First-principles data

HSE06 hybrid DFT gives As1 Hg1 Li1 (Fddd, No. 70) a calculated minimum vertical gap between the valence and conduction bands of 1.16 eV, a calculated SOC-corrected band gap of 0.68 eV and a calculated smallest direct gap including spin–orbit coupling (SOC) of 1.17 eV.
HSE06 hybrid DFT gives C8H6O5Pb (P21/c, No. 14) a calculated minimum vertical gap between the valence and conduction bands of 4.16 eV, a calculated SOC-corrected band gap of 4.13 eV and a calculated smallest direct gap including spin–orbit coupling (SOC) of 4.13 eV.
r2SCAN meta-GGA predicts that CaAc2IrO6 (P21/c) has a calculated minimum vertical gap between the valence and conduction bands of 0.23 eV.
HSE06 hybrid DFT gives rubidium bichromate (P-1, No. 2) a calculated minimum vertical gap between the valence and conduction bands of 4.23 eV and a calculated SOC-corrected band gap of 4.20 eV.
r2SCAN+rVV10 predicts that Cu1 Fr2 Mn1 S4 (Fddd, No. 70) has a calculated minimum vertical gap between the valence and conduction bands of 0.64 eV and a calculated SOC-corrected band gap of 0.40 eV.
HSE06 hybrid DFT predicts that S2 Sc1 Tl1 (P63/mmc, No. 194) has a calculated minimum vertical gap between the valence and conduction bands of 2.68 eV, a calculated SOC-corrected band gap of 1.27 eV and a calculated smallest direct gap including spin–orbit coupling (SOC) of 2.66 eV. In experiments on it, the band gap is 1.51 eV (optical).
HSE06 hybrid DFT gives Mn1 O6 Pa1 Ra2 (I4/mmm, No. 139) a calculated minimum vertical gap between the valence and conduction bands of 3.31 eV and a calculated SOC-corrected band gap of 3.04 eV.
HSE06 hybrid DFT predicts that SmPO4 (P21/c) (remark: 4f levels left out) has a calculated minimum vertical gap between the valence and conduction bands of 7.64 eV.
HSE06 hybrid DFT predicts that Ag1 As3 O12 Ti2 (R-3c, No. 167) has a calculated minimum vertical gap between the valence and conduction bands of 3.56 eV and a calculated SOC-corrected band gap of 3.47 eV.
HSE06 hybrid DFT gives Cs1 H4 K1 Zn1 (Cmcm, No. 63) a calculated minimum vertical gap between the valence and conduction bands of 4.47 eV and a calculated SOC-corrected band gap of 4.47 eV.
HSE06 hybrid DFT gives H5 I2 P1 (Cm, No. 8) a calculated minimum vertical gap between the valence and conduction bands of 4.52 eV, a calculated SOC-corrected band gap of 4.31 eV and a calculated smallest direct gap including spin–orbit coupling (SOC) of 4.32 eV.
r2SCAN meta-GGA predicts that Rb3TlRu2O8 (P-3m1) has a calculated minimum vertical gap between the valence and conduction bands of 1.20 eV and a calculated SOC-corrected band gap of 1.07 eV.
HSE06 hybrid DFT predicts that Cd2 Ge1 P4 (Pnma, No. 62) has a calculated minimum vertical gap between the valence and conduction bands of 1.64 eV and a calculated SOC-corrected band gap of 1.26 eV.
HSE06 hybrid DFT predicts that Ag1 Ba1 O5 Pu1 (C2/c, No. 15) has a calculated minimum vertical gap between the valence and conduction bands of 2.27 eV.
GW (G₀W₀@r2SCAN) predicts that Bi1 Ca2 O1 Sb1 Sr2 (I4mm, No. 107) has a calculated minimum vertical gap between the valence and conduction bands of 1.97 eV, a Z_VBM of 0.78, a spectral weight of the quasiparticle peak at the CBM of 0.78, a calculated SOC-corrected band gap of 1.43 eV and a calculated smallest direct gap including spin–orbit coupling (SOC) of 1.55 eV.
HSE06 hybrid DFT gives Cl7 Dy2 K1 (P21/c, No. 14) (remark: 4f levels left out) a calculated minimum vertical gap between the valence and conduction bands of 5.85 eV.
r2SCAN+rVV10 gives C16H15N3O4 (P-1, No. 2) a calculated minimum vertical gap between the valence and conduction bands of 2.47 eV.
r2SCAN+U predicts that Ca1 Fe1 O5 Sb1 (C2/c, No. 15) has a calculated minimum vertical gap between the valence and conduction bands of 2.98 eV and a calculated SOC-corrected band gap of 2.98 eV.
r2SCAN meta-GGA predicts that Cl3 La5 O10 Se2 (C2/m, No. 12) has a calculated minimum vertical gap between the valence and conduction bands of 4.27 eV.
HSE06 hybrid DFT gives Ca1 Ga2 Mo1 O6 (C2/c, No. 15) a calculated minimum vertical gap between the valence and conduction bands of 1.95 eV.
r2SCAN+rVV10 gives Ca3 Cd1 Cl8 (R-3m, No. 166) a calculated minimum vertical gap between the valence and conduction bands of 4.34 eV.
r2SCAN+U predicts that Zn3Mn6O16 (P21) has a calculated minimum vertical gap between the valence and conduction bands of 0.22 eV.
GW (G₀W₀@r2SCAN) gives Ca1 N4 P2 (Cc, No. 9) a calculated minimum vertical gap between the valence and conduction bands of 6.10 eV, a Z_VBM of 0.80 and a spectral weight of the quasiparticle peak at the CBM of 0.84.
r2SCAN meta-GGA predicts that Ce1 Li3 S6 Y2 (C2/m, No. 12) has a calculated minimum vertical gap between the valence and conduction bands of 0.61 eV.
HSE06 hybrid DFT predicts that Cl4 Cs2 I2 Pt1 (I4/mmm, No. 139) has a calculated minimum vertical gap between the valence and conduction bands of 0.80 eV, a calculated SOC-corrected band gap of 0.45 eV and a calculated smallest direct gap including spin–orbit coupling (SOC) of 0.69 eV.
HSE06 hybrid DFT predicts that O6 Sc1 Ta1 V2 (R3, No. 146) has a calculated minimum vertical gap between the valence and conduction bands of 2.65 eV and a calculated SOC-corrected band gap of 2.34 eV.
HSE06 hybrid DFT predicts that H6 Se1 Si2 (P43212, No. 96) has a calculated minimum vertical gap between the valence and conduction bands of 4.82 eV and a calculated SOC-corrected band gap of 4.81 eV.
r2SCAN+U predicts that Cr1 Mn5 O24 P6 (P1, No. 1) has a calculated minimum vertical gap between the valence and conduction bands of 0.78 eV.
HSE06 hybrid DFT gives Al1 Ba1 H4 I1 (C2/m, No. 12) a calculated minimum vertical gap between the valence and conduction bands of 4.21 eV, a calculated SOC-corrected band gap of 3.93 eV and a calculated smallest direct gap including spin–orbit coupling (SOC) of 4.08 eV.
HSE06 hybrid DFT gives Cr1 I6 K1 Rb2 (R-3, No. 148) a calculated minimum vertical gap between the valence and conduction bands of 2.19 eV and a calculated SOC-corrected band gap of 1.81 eV.
HSE06 hybrid DFT predicts that beta-lithium iodate has a calculated minimum vertical gap between the valence and conduction bands of 5.26 eV, a calculated SOC-corrected band gap of 5.17 eV and a calculated smallest direct gap including spin–orbit coupling (SOC) of 5.22 eV. Experimentally, LiIO3 (P63) has a band gap of 4.0 eV (room-temperature experimental gap).
HSE06 hybrid DFT gives Li1 Na1 S4 Y2 (Imma, No. 74) a calculated minimum vertical gap between the valence and conduction bands of 3.00 eV and a calculated SOC-corrected band gap of 2.97 eV.